DFT results

compound; space group; system; method; remark; calculated E_g [eV]; observed
face-centered cubic ruthenium metal(111) slab; -; 10.9 Å thick; r2SCAN+rVV10; -; 0.00; bulk Ru (P63/mmc): band gap = 0 eV (a metal, no gap)
zinc-blende aluminum nitride; -; -; MS2; -; 3.64; band gap = 5.4 eV (zincblende, 0 K)
Bi4Te2Se(11-20) slab; #166; 8.8 Å thick; DFT (PBE); -; 0.00; -
Al3BN4; -; sheet; DFT (PBEsol); -; 2.98; -
TiSSe; -; sheet; DFT (PBE); -; 0.49; -
molybdenum sulfide selenide (MoSeS); #6; -; PBE0@PBE; -; 1.90; MoSeS (P3m1): optical gap = 1.78 eV (film, 1 layer, 0 K, photoluminescence of the neutral exciton)
Janus SnSSe; #156; sheet, 4-layer slab; PBE+D3(BJ); -; 0.44; SnSSe (alloy, P-3m1): band gap = 1.59 eV (nanostructure, diffuse reflectance)
Cs4PF; Pmn21; (100) surface, 8.5 Å film; WC; -; 0.00; -
Yb4S3O; Pm-3m; -; hybrid DFT (HSE06); 4f levels left out; 3.13; -
Ba2HfZrO6; #123; -; HSE03; -; 4.59; -
TaAl; R-3m; (10-10) surface, 5.1 Å film; DFT (PBE); -; 0.00; bulk TaAl (phase not stated): band gap = 0 eV (metallic, no gap)
Al3PAs2(11-20) slab; #156; 9.9 Å thick; DFT (PBEsol); -; 0.75; -
SrMgHfTiO6; #25; -; LAK; -; 3.36; -
CaBaHfZrO6; #6; -; PBE0@PBE; -; 6.09; -
ordered Sc0.5In0.5N(110) slab; #123; 11.4 Å thick; LAK; -; 0.69; -
lead(II) selenide (PbSe); -; (110) film, thickness ≈ 13 Å, Sn substituted for the outermost Pb; DFT-LDA; -; 0.70; -
Bi2PCl2I; #31; sheet, 2-layer slab; hybrid DFT (HSE06); -; 1.61; -
t-zirconium dioxide; -; -; HSE06@PBE; -; 6.09; band gap = 5.8 eV (tetragonal)
GeSc2Te4(100) slab; #119; 5.9 Å thick; HSE03; -; 1.26; -
α-quartz SiO2; P3121; -; DFT (PBE); -; 5.89; band gap = 9.0 eV (quartz, approximate)
monoclinic indium monoselenide; #12; sheet, number of layers: 1; rev-vdW-DF2; -; 1.64; InSe (R3m): band gap = 1.62 eV (nanostructure, 4 layers, 300 K, Photoluminescence)
vacancy-ordered double perovskite cesium hexabromoplatinate(110) slab; -; 3.8 Å thick; HSE06@PBE; -; 2.93; bulk Cs2PtBr6 (Fm-3m): optical gap = 1.88 eV (powder)
zinc-blende gallium(III) nitride(110) slab; #216; 4.8 Å thick; PBE0@PBE; -; 2.98; bulk GaN (zincblende, F-43m): band gap = 3.3 eV (0 K, direct)
ZnAl; #166; -; WC; -; 0.00; -
Ga2Al3As5; Cm; (11-20) surface, 8.0 Å film; DFT-LDA; -; 1.12; -
2H-tungsten telluride; -; -; PBE+rVV10L; -; 0.78; WTe2 (1T', 6-layer polytype): band gap = 0.06 eV (quantum spin Hall monolayer on bilayer graphene/6H-SiC, scanning tunneling spectroscopy)
Ga2AlN3; Immm; (010) surface, 8.3 Å film; LAK; -; 1.70; Ga2AlN3 (alloy, P63mc): band gap = 4.09 eV (film, photoluminescence peak)
Hg2Sb2Se5S; -; sheet; DFT (PBEsol); -; 0.68; -
BiSbTe3; #160; -; revPBE+D3(BJ); doubtful: the gap is so narrow that the bands may be crossed or inverted; 0.10; -
WMoS2Te2; #6; sheet, number of layers: 1; optB86b-vdW; -; 0.15; -
MgZnHf2O6; #146; -; rSCAN; -; 4.88; -
Ti4AgCu(110) slab; #123; 8.2 Å thick; r2SCAN+rVV10; -; 0.00; -